Simulation summary

MgZnO2 (P3m1), +1.5% biaxial strain in the (0001) plane, other dimensions held by rigid-ion Morse (force field) (remark: without LO-TO splitting) -> highest-frequency Γ mode without LO–TO splitting 613 1/cm
In2SeS, freestanding sheet, strained -2% along both in-plane axes by DFT (PBEsol) (remark: doubtful) -> VBM depth below vacuum 6.35 eV
zinc blende GaAs by DFT (PBEsol) -> electron band mass 0.02 m_e [experiment: electron mass = 0.07 m_e (band edge)]
Hf4CN3 (R-3m), +1% uniaxial strain along [0001] by DFT (PBEsol) -> DOS near E_F (about ±0.2 eV) 0.273 states/eV per atom, E_strained − E_unstrained 1.323 meV per atom, axial stress under uniaxial loading (tensile positive) 3.815 GPa
CsCl-type CaTl (Pm-3m), +1.12% shear strain between [001] and [110] by DFT (r2SCAN) -> lowest zone-centre optic mode frequency (negative when imaginary) 127.8 1/cm
orthorhombic MoPt (Pmma, no. 51) by rSCAN -> DOS near E_F (about ±0.2 eV) 0.653 states/eV per atom, average Fermi velocity 4.072 10⁵ m/s
tetragonal CsKH2F4 (I422, no. 97) by PET-OMat-S+D3(BJ) (machine-learned potential) -> average volume per atom 16.5 Å³/atom
rhombohedral NaBiS2 (R-3m, no. 166), (0001) biaxial strain, ε_∥ = -1.5%, ε_⊥ = 0 by DFT (PBEsol) -> theoretical smallest direct gap 1.579 eV [experiment: NaBiS2 (alloy, Fm-3m): band gap = 1.4 eV (nanostructure, optical absorption)]
Al2Se3 (R3), +0.75% biaxial strain in the (0001) plane by PBE+D4 -> directional harmonic mean hole mass ⟨1/m_h*⟩⁻¹ 1.185 m_e, E_strained − E_unstrained 0.806 meV per atom, average in-plane normal stress (+ tensile, − compressive) 0.710 GPa
monoclinic InGa3As4 (Cm, no. 8), Cm ordering, 46% unlike pairs by DFT (PBEsol) -> ρ_calc 5.346 g/cm^3, average nearest-neighbor distance ⟨d_NN⟩ 2.481 Å, a-axis length 13.44 Å, length of lattice vector b 8.157 Å, lattice parameter c 9.748 Å, lattice angle β of the conventional cell 133.5 deg
wurtzite GaP by DFT (LDA) -> directional harmonic mean hole mass ⟨1/m_h*⟩⁻¹ 0.245 m_e [experiment: GaP (zincblende, F-43m): hole mass = 0.5 m_e (300 K)]
Cr2CoGa (Fm-3m), at 1.5 GPa by DFT (PBE) -> average volume per atom 12.8 Å³/atom
cubic perovskite LaFeO3 by PBE+U (remark: doubtful) -> average volume per atom 12.5 Å³/atom [experiment: LaFeO3 (Pnma): volume = 12.14 Å³/atom (275 K, diffraction)]
trigonal Sc2S2Se (P-3m1, no. 164) by PBE+D3(BJ) -> average volume per atom 27.0 Å³/atom
monoclinic In8P3As5 (Pm, no. 6), Pm ordering, 46% unlike pairs by DFT (PBEsol) -> average volume per atom 27.2 Å³/atom
monoclinic Mg2GeSiN4 (Pc, no. 7) by DFT (PBE) (remark: doubtful: it includes the strain energy of another functional's geometry) -> formation energy per atom -0.84 eV per atom
monoclinic InGaTe2 (C2/m, no. 12) by DFT (r2SCAN) -> formation energy per atom -0.30 eV per atom
Mg2VP2O9 (I4cm) by PBE+U -> theoretical band gap on the k-point mesh, which may exceed the true gap (0 if below 0.1 eV) 3.06 eV
monoclinic TiTa2IrCo8 (Cm, no. 8), (001) biaxial strain, ε_∥ = +2%, ε_⊥ = 0 by DFT (PBE) -> average nearest-neighbor distance ⟨d_NN⟩ 2.568 Å, minimum distance from Ta to its nearest neighbors 2.572 Å, distance from Ta to its farthest first-shell neighbor 2.677 Å
rock salt GdN by DFT (PBEsol) -> a-axis length 4.924 Å, ρ_calc 9.525 g/cm^3, average nearest-neighbor distance ⟨d_NN⟩ 2.462 Å [experiment: a = 4.98 Å (rocksalt), density = 9.1 g/cm³ (cubic, 298 K)]
trigonal Ge2Al2Te5 (P-3m1, no. 164), at the lattice parameters of Ge2Ga2Te5 by rVV10 -> average nearest-neighbor distance ⟨d_NN⟩ 2.907 Å, mean distance between the aluminum site and the 3 closest atoms 2.771 Å
matlockite (PbFCl) (P4/nmm), -1.5% uniaxial strain along [001] by DFT (PBE) -> E_strained − E_unstrained 0.418 meV per atom, axial stress under uniaxial loading (tensile positive) -0.474 GPa
monoclinic Cu4SiCS6 (C2, no. 5) by DFT (PBEsol) -> directional harmonic mean hole mass ⟨1/m_h*⟩⁻¹ 0.604 m_e
SiGeO4 (Cmmm) by LAK -> theoretical smallest direct gap 4.241 eV
rhombohedral NaAgNb2O6 (R3, no. 146) by SCAN (remark: doubtful) -> directional harmonic mean hole mass ⟨1/m_h*⟩⁻¹ 2.049 m_e
In2Te3, freestanding sheet by DFT (r2SCAN) (remark: doubtful) -> DOS near E_F (about ±0.2 eV) 0.251 states/eV per atom
TaMoSe4 (P-6m2) by PET-OMat-S (machine-learned potential) (remark: doubtful: it includes the strain energy of another functional's geometry) -> formation energy per atom -0.72 eV per atom
rhombohedral CoAl (R-3m, no. 166), uniaxial [11-20] strain of +1.5% by DFT (PBEsol) -> net magnetization 0.31 μB/atom
orthorhombic HfNb3O8 (Immm, no. 71), at 12 gigapascals by SevenNet-l3i5 (machine-learned potential) -> average volume per atom 11.9 Å³/atom
hexagonal MoVS4 (P-6m2, no. 187), under biaxial strain of -0.8% in the (0001) plane by PBE+D3(BJ) -> strain along the (0001) plane normal 0.291 %
ZrC (Fm-3m), on the lattice of TiC by revPBE -> bulk modulus B_0 524 GPa [experiment: unstrained ZrC (cubic, Fm-3m): bulk modulus = 223 GPa (293 K, polycrystal average from single-crystal data)]
cubic Co (Im-3m, no. 229) by EAM (force field) (remark: doubtful: the cell is unstable against strain in DFT) -> bulk modulus B_0 203 GPa [experiment: Co (hexagonal, P63/mmc): bulk modulus = 190.1 GPa (single crystal, from elastic constants)]